AlBaGeH (P3m1, #156) (at 8 GPa) was studied in MS2, where its volume per atom equals 18.7 Å³/atom. In the lab, AlBaGeH (P3m1) at ambient pressure shows a volume of 21.32 Å³/atom (300 K, diffraction). ZrPtGe (F-43m) (+2% biaxial strain in the (111) plane) was studied in MACE-MPA-0 (machine-learned potential), where its volume per atom equals 20.3 Å³/atom. Measurements on unstrained ZrPtGe (Pnma) find a volume of 16.91 Å³/atom (295 K, diffraction). B2 LaZn was studied in r2SCAN, where its volume per atom equals 26.5 Å³/atom. Measurements on it find a volume of 26.37 Å³/atom (diffraction). Within r2SCAN, Heusler AlHfPd2 (at 8 GPa) is found to have a volume per atom of 15.7 Å³/atom. CLiNO (R3m, #160) was studied in PET-OMAD-S (machine-learned potential), where its volume per atom equals 10.7 Å³/atom. SrZn2As2 (P-3m1) was studied in PET-OMAD-S (machine-learned potential), where its volume per atom equals 21.8 Å³/atom. 2H-S2Sn (-2.25% [1-100] uniaxial strain) was studied in PBEsol+D3, where its volume per atom equals 21.5 Å³/atom. beta-cristobalite O2Si (I-42d, #122) (at 8 GPa) was studied in rigid-ion Morse (force field), where its volume per atom equals 11.7 Å³/atom. Measurements on O2Si (P3221) at ambient pressure find a volume of 12.56 Å³/atom (298 K, diffraction). sphalerite TeZn (+3% [111] uniaxial strain) was studied in bond-order (force field), where its volume per atom equals 27.7 Å³/atom. Experiment gives unstrained TeZn (F-43m) a volume of 28.08 Å³/atom (diffraction). Within PBEsol, AlBN2 (P3m1, #156) (-0.75% [1-100] uniaxial strain) is found to have a volume per atom of 8.2 Å³/atom. rock-salt SnSb (Fm-3m) was studied in PET-OMAD-S (machine-learned potential), where its volume per atom equals 28.1 Å³/atom. Experiment gives SnSb (Fm-3m) a volume of 28.79 Å³/atom (diffraction). Within r2SCAN, AlB2-type TaB2 (P6/mmm) is found to have a volume per atom of 9.1 Å³/atom. In experiments on it, the volume is 8.81 Å³/atom (diffraction). Within PW91, Pt2Al3 (P-3m1) (-3% biaxial strain in the (0001) plane) is found to have a volume per atom of 15.8 Å³/atom. InAlPSb (P3m1) was studied in PBEsol, where its volume per atom equals 26.9 Å³/atom. Within PET-OMAD-S (machine-learned potential), A15 SiV3 is found to have a volume per atom of 12.5 Å³/atom. Experimentally, SiV3 (Pm-3n) has a volume of 13.15 Å³/atom (diffraction). Within PET-OMat-S (machine-learned potential), RuNbCN (R3m) is found to have a volume per atom of 10.9 Å³/atom. w-BN (P63mc) (-1.6% biaxial strain in the (11-20) plane) was studied in PET-OMat-S (machine-learned potential), where its volume per atom equals 5.8 Å³/atom. As measured, unstrained BN (F-43m) has a volume of 5.91 Å³/atom (diffraction). C3Nb2Si2 (I4/mmm, #139) was studied in optB88-vdW, where its volume per atom equals 11.5 Å³/atom. antiperovskite InLa3N (Pm-3m, #221) was studied in PET-OMAD-S (machine-learned potential), where its volume per atom equals 26.5 Å³/atom. In the lab, it shows a volume of 26.96 Å³/atom (diffraction). BInN2 (P-4m2, #115) was studied in PBE+D3, where its volume per atom equals 10.0 Å³/atom. AuSc (Pm-3m, #221) was studied in AM05, where its volume per atom equals 18.7 Å³/atom. Experimentally, it has a volume of 19.14 Å³/atom (diffraction). rock-salt ZrN (Fm-3m) (-0.75% biaxial strain in the (001) plane) was studied in WC, where its volume per atom equals 11.8 Å³/atom. In the lab, unstrained ZrN (Fm-3m) shows a volume of 11.99 Å³/atom (diffraction). Within PET-OMAD-S (machine-learned potential), 2H-CSi (wurtzite starting geometry) is found to have a volume per atom of 10.4 Å³/atom. In experiments on it, the volume is 10.34 Å³/atom (diffraction). Within PBEsol, antifluorite Li2Se (Fm-3m) is found to have a volume per atom of 17.6 Å³/atom. Experiment gives it a volume of 18.05 Å³/atom (diffraction). Within LDA, CLi (Immm, #71) (under biaxial strain of -0.8% in the (001) plane) is found to have a volume per atom of 10.8 Å³/atom. When unstrained CLi (Immm) is measured, the volume is 11.99 Å³/atom (diffraction). CMoTi (R3m, #160) was studied in PBEsol, where its volume per atom equals 12.4 Å³/atom. Within PBEsol, zinc-blende InP (F-43m, #216) is found to have a volume per atom of 25.4 Å³/atom. In the lab, InP (F-43m) shows a volume of 25.41 Å³/atom (diffraction). Within PET-OMAD-S (machine-learned potential), HfN2Ti2Zr (Amm2, #38) is found to have a volume per atom of 13.7 Å³/atom. Within PBEsol, PtRu3 (P-6m2, #187) is found to have a volume per atom of 13.8 Å³/atom. ScAlN2 (P-4m2) was studied in RPBE, where its volume per atom equals 12.7 Å³/atom. Within r2SCAN, AsLi2Na (Fm-3m, #225) is found to have a volume per atom of 16.5 Å³/atom. Cr3Si-type Mo3Si was studied in PBEsol, where its volume per atom equals 14.4 Å³/atom. In experiments on Mo3Si (Pm-3n), the volume is 14.61 Å³/atom (diffraction).